## Al2B2N3P (space group Pmm2, #25), at 2 GPa
rev-vdW-DF2 results
distance from Al to its farthest first-shell neighbor: 1.947 angstrom
dilatation ΔV/V: -5.150 %

## sodium antimonide (space group Pmm2, #25)
SevenNet-l3i5 (machine-learned potential) results
V/N: 28.5 Å³/atom
experiment: Na3Sb (P63/mmc): volume 29.48 Å³/atom (diffraction)

## Cs4Cr2S5 (space group Cm, #8)
DFT-LDA results
magnetic moment per atom: 0.55 μB per atom

## ordered Sr0.5Ca0.5Br2 (space group P4/nmm, #129)
r2SCAN+D3(BJ) results
calculated density: 3.706 g/cc
mean nearest-neighbour distance: 2.904 angstrom
unit cell dimension a: 5.612 angstrom
c-axis length: 12.73 angstrom
average distance from the Ca site to its 5 nearest neighbors: 2.806 angstrom

## ZrSi3O8 (space group Fmm2, #42), (100)-plane biaxial strain: -1.5%
GGA-PBEsol results
calculated band gap: 5.05 eV

## B20 RuGe (space group P213, #198), (001)-plane biaxial strain: +0.75%
GGA-PBEsol results
remark: without LO-TO splitting
maximum zone-center phonon frequency (no LO-TO splitting): 300 cm^-1

## half-Heusler ScNiSb (space group F-43m)
WC results
K0: 115 GPa

## SnSi2CGe2 (space group P3m1, #156)
rev-vdW-DF2 results
density of states within about 0.2 eV of the Fermi energy: 0.271 states/eV per atom

## ordered ZnS0.5Se0.5 (space group P3m1, #156), (0001)-plane biaxial strain: +1%
r²SCAN results
hole effective mass (harmonic mean over directions): 0.377 m₀
energy difference ΔE with respect to the unstrained lattice: 1.884 meV/atom
average of the two in-plane principal stresses (tension taken as positive): 1.408 GPa

## LaAsTe (space group Pnma, #62), (001)-plane biaxial strain: +1.2%
r²SCAN results
unit cell dimension a: 8.029 angstrom
b-axis length: 4.249 angstrom
c-axis length: 10.31 angstrom
calculated density: 6.446 g/cc
mean nearest-neighbour distance: 3.022 angstrom
d_min(La–first shell): 3.147 angstrom
experiment: LaAsTe (Pnma): a = 7.835, b = 4.172, c = 10.299 Å (153 K, diffraction, on the paper's own axes)

## SiC (space group P3m1)
PET-MAD-S 1.6 (machine-learned potential) results
ΔEf: 0.50 eV per atom
experiment: SiC (phase not stated): formation enthalpy -15 kcal/mol (298 K)

## RuNiAl2 (space group P4/mmm), -1% biaxial strain in the (110) plane
RPBE results
V/N: 12.9 Å³/atom

## Ti3V3Tl2C2 (space group P-4m2, #115)
PET-OMat-S (machine-learned potential) results
ΔEf: -0.25 eV per atom

## Ag3Cu3Sn2 (space group R-3m)
GGA-PBE results
ΔEf: 0.08 eV per atom

## TiSi3C4 (space group P3m1)
MACE-MPA-0 (machine-learned potential) results
elastic constant C44: 81.43 GPa
VRH Poisson's ratio: 0.272
longitudinal sound speed in the polycrystalline material: 9.941 km/s
polycrystalline shear wave velocity: 5.564 km/s
elastic-constant Debye temperature TD: 822.1 K

## rock salt cadmium oxide
SevenNet-l3i5 (machine-learned potential) results
V/N: 13.7 Å³/atom
experiment: volume 12.94 Å³/atom (diffraction)